Computed values

- monoclinic PtCo2NiB4 [Pm], -0.5% biaxial strain in the (100) plane: PET-OMat-S (machine-learned potential) mean atomic volume 8.6 Å^3/atom
- anti-K2NiF4-type Ba4As2O, +2.4% biaxial strain in the (100) plane: PBEsol mean atomic volume 33.7 Å^3/atom
- B1 PbTe, -0.5% biaxial strain in the (001) plane: PBEsol mean atomic volume 33.1 Å^3/atom [measured: unstrained PbTe (Fm-3m): volume 33.60 Å³/atom (diffraction)]
- ScGeSbTe4 [R3m], +2% biaxial strain in the (0001) plane: r2SCAN+rVV10 mean atomic volume 30.7 Å^3/atom